Calculated properties

formula  space group  system  functional  result  measured
Al$_2$PtCo$_2$IrMn$_2$  Imma, #74  -  DFT (PBEsol)  mass density 10.95 g/cm3; average nearest-neighbor distance 2.523 angstrom; lattice parameter a 5.950 angstrom; lattice parameter b 11.70 angstrom; c-axis length 5.829 angstrom; average distance from the Pt site to its 8 nearest neighbors 2.553 angstrom  -
Al$_2$Mg$_2$S$_2$Se$_3$  P$\bar{3}$m1, #164  -  DFT (LDA)  calculated band-gap energy 1.54 eV  -
Ni$_3$PtFe$_2$Re$_4$  P4mm, #99  -  rMS-RPBEl  net spin moment 0.44 μ_B/atom  -
SnHf$_2$S$_2$Se$_4$  P3m1, #156  external pressure of 1 GPa  OFR2  direction-averaged hole mass m$_h$ (harmonic mean) 0.285 m_e  -
C$_{10}$H$_6$N$_2$O$_4$  P$\bar{1}$, #2  -  DFT (LDA)  average volume per atom 9.1 A^3/atom  volume 10.78 Å³/atom (diffraction)
Re7Fe  Fm-3m  -  MACE-MPA-0 (machine-learned potential)  average volume per atom 14.7 A^3/atom  -
Zn$_4$AgSc  P6$_3$mc, #186  -  hybrid DFT (HSE06)  density of states within about 0.4 eV of the Fermi energy 0.406 states/eV per atom  -
Ag$_3$Ti$_2$  Cmcm, #63  -  EAM (force field)  bulk modulus B 112 GPa  -
sillenite ZrBi$_{12}$O$_{20}$  -  -  MACE-MPA-0 (machine-learned potential)  average volume per atom 17.0 A^3/atom  -
AuCu2GeTe4  Ama2  -  DFT (PBEsol)  density of states within about 0.4 eV of the Fermi energy 0.407 states/eV per atom; total energy with respect to the I$\bar{4}$2m-ordered phase 8.520 meV atom⁻¹  -
Ag2ZrSe3  Cmc21  -  MACE-MPA-0 (machine-learned potential)  isotropic shear modulus μ (Hill approximation) 7.20 GPa; isotropic Young's modulus in the Voigt–Reuss–Hill (VRH) scheme 19.22 GPa; Poisson's ratio ν$_H$ in the Hill approximation 0.334; polycrystalline longitudinal sound velocity 2.312 km/s; polycrystalline transverse sound velocity 1.154 km/s; Debye temperature from elastic constants 127.2 K  -
IrMn2Al3  P4/mmm  -  SevenNet-0 (machine-learned potential)  lowest ω$_{opt}$(Γ) (< 0 if imaginary) -115.7 1/cm  -